Simulation summary

[r2SCAN] RbGdHgSe3 in Cmcm: largest atomic magnetic moment = 6.99 Bohr magnetons, saturation magnetization = 0.00 T, lowest energy among non-FM spin configurations, referenced to FM = -2 meV per magnetic atom
[r2SCAN] Ce2NiGa10 in I4/mmm (remark: the magnetic order is undecided): largest atomic magnetic moment = 1.01 Bohr magnetons, saturation magnetization = 0.00 T, magnitude of the spin polarisation of the Fermi-level density of states = 0.00 %, lowest energy among non-FM spin configurations, referenced to FM = 0.0 meV per magnetic atom
[r2SCANh] Hg12Cd11CrO24 in C2/m (remark: the magnetic order is undecided): largest atomic magnetic moment = 2.48 Bohr magnetons, saturation magnetization = 0.04 T
[r2SCAN+U] MoP2O7 in C2: largest atomic magnetic moment = 1.13 Bohr magnetons, saturation magnetization = 0.00 T, lowest energy among non-FM spin configurations, referenced to FM = -3 meV per magnetic atom
[r2SCAN] Ag24Mg7VF48 in P-1 (remark: the magnetic order is undecided): largest atomic magnetic moment = 0.54 Bohr magnetons, saturation magnetization = 0.05 T, magnitude of the spin polarisation of the Fermi-level density of states = 99 %, lowest energy among non-FM spin configurations, referenced to FM = -7 meV per magnetic atom
[r2SCAN] Ti3Zn2In2 in Cmmm (remark: the magnetic order is undecided): largest atomic magnetic moment = 0.72 Bohr magnetons, saturation magnetization = 0.00 T, magnitude of the spin polarisation of the Fermi-level density of states = 0.00 %, lowest energy among non-FM spin configurations, referenced to FM = -3 meV per magnetic atom
[r2SCAN] quaternary Heusler MnCoRhSn in F-43m: largest atomic magnetic moment = 3.72 Bohr magnetons, saturation magnetization = 1.04 T, magnitude of the spin polarisation of the Fermi-level density of states = 43 %, lowest energy among non-FM spin configurations, referenced to FM = 145 meV per magnetic atom; vs expt.: saturation moment per atom 1.208 μB (5 K, SQUID magnetometry)
[r2SCAN+rVV10] SrMnSb2 in P4/nmm: largest atomic magnetic moment = 4.13 Bohr magnetons, saturation magnetization = 0.00 T, magnitude of the spin polarisation of the Fermi-level density of states = 0.00 %, lowest energy among non-FM spin configurations, referenced to FM = -324 meV per magnetic atom; vs expt.: SrMnSb2 (orthorhombic Pnma): ordered moment 4 μB (single crystal, for Mn, 80 K, single-crystal neutron diffraction)
[r2SCAN] In2Ir2O7(OH) in P1 (remark: the magnetic order is undecided): largest atomic magnetic moment = 0.52 Bohr magnetons, saturation magnetization = 0.00 T, magnitude of the spin polarisation of the Fermi-level density of states = 0.00 %, lowest energy among non-FM spin configurations, referenced to FM = -2.7 meV per magnetic atom
[r2SCAN0] Cs24SrPr7O24 in Cm (remark: 4f moments left out; the magnetic order is undecided): largest atomic magnetic moment = 0.50 Bohr magnetons, saturation magnetization = 0.01 T
[r2SCAN] Zr8Ge7WO32 in I-4: largest atomic magnetic moment = 0.76 Bohr magnetons, saturation magnetization = 0.00 T, lowest energy among non-FM spin configurations, referenced to FM = -2 meV per magnetic atom
[r2SCAN+U] Sr2VO3 in P-3m1: largest atomic magnetic moment = 2.27 Bohr magnetons, saturation magnetization = 0.00 T, lowest energy among non-FM spin configurations, referenced to FM = -51 meV per magnetic atom